DFT results

Ca3MoO6 (R-3) by GGA-PBEsol -> average volume per atom 13.6 Å^3/atom
Ta2NbAsP2 (#38) by LDA -> average volume per atom 15.7 Å^3/atom
SrN3Cl (#11) by r2SCAN+D3(BJ) -> average volume per atom 16.7 Å^3/atom
orthorhombic SrCuO2 by HSE12s -> average volume per atom 14.1 Å^3/atom
HgZn3S2Se2 (#6), +3% uniaxial strain along [100] by MACE-MPA-0 (machine-learned potential) -> average volume per atom 24.0 Å^3/atom
BaAgAl (#129) by r2SCAN+SOC -> average volume per atom 29.7 Å^3/atom
Nb2VRh (P4/mmm) by PET-OMat-S (machine-learned potential) -> average volume per atom 16.0 Å^3/atom
RbAu3Si (#160), +1.5% biaxial strain in the (11-20) plane by HISS -> average volume per atom 23.8 Å^3/atom
Ta2WAl3 (#166) by SevenNet-l3i5 (machine-learned potential) -> average volume per atom 16.3 Å^3/atom
MgBeGe2AsP3 (#1) by GGA-PBEsol -> average volume per atom 20.1 Å^3/atom
SrTiO3 (#11), -1.5% uniaxial strain along [001] by GGA-PBEsol -> average volume per atom 16.0 Å^3/atom [experiment: unstrained SrTiO3 (Pm-3m): volume 11.91 Å³/atom (diffraction)]
MgO (#225) by HSE -> average volume per atom 9.3 Å^3/atom [experiment: volume 9.35 Å³/atom (300 K, diffraction)]
CuAl2 (#65) by r2SCAN-L -> average volume per atom 14.2 Å^3/atom [experiment: CuAl2 (I4/mcm): volume 14.96 Å³/atom (diffraction)]
Sr3CeHg4 (#229) by GGA-PBEsol -> average volume per atom 28.9 Å^3/atom
VNi6Cd (#123) by GGA-PBEsol -> average volume per atom 11.5 Å^3/atom
BAlAs2 (Pmm2), +3% biaxial strain in the (001) plane by GGA-PBEsol -> average volume per atom 18.4 Å^3/atom
rock-salt InP (Fm-3m) by r2SCAN-L -> average volume per atom 20.9 Å^3/atom [experiment: InP (F-43m): volume 25.41 Å³/atom (diffraction)]
NiZnAs (F-43m) by mBEEF -> average volume per atom 14.4 Å^3/atom
Al2InP3 (P3m1) by MS-B86bl -> average volume per atom 22.5 Å^3/atom
KNaCdO2 (#12) by GGA-PBEsol -> average volume per atom 17.0 Å^3/atom
ZrHfRu2 (#225) by SCAN -> average volume per atom 16.9 Å^3/atom
Heusler ScPd2In by OFR2 -> average volume per atom 17.1 Å^3/atom
CuNiP (#129) by PET-OMat-S (machine-learned potential) -> average volume per atom 12.2 Å^3/atom
BaMg2AsBi (P3m1) by AM05 -> average volume per atom 30.4 Å^3/atom
HgPbSe2 (P-4m2), +1% biaxial strain in the (110) plane by GGA-PBEsol -> average volume per atom 33.7 Å^3/atom
In8P4As3Sb (#156) by HSE -> average volume per atom 27.8 Å^3/atom
RhCu2In (I-4m2) by vdW-DF2 -> average volume per atom 16.2 Å^3/atom
MgZnO2 (#164), -0.5% uniaxial strain along [0001] by LDA -> average volume per atom 9.2 Å^3/atom
PtBr2 (P21/c) by GGA-PBEsol -> average volume per atom 27.4 Å^3/atom
W3Cu2Al3 (#156) by r²SCAN -> average volume per atom 15.5 Å^3/atom
Ca2SrHf2O7 (#139) by BEEF-vdW -> average volume per atom 14.4 Å^3/atom
Mo2Co3Cu (#187) by EAM (force field) -> average volume per atom 13.3 Å^3/atom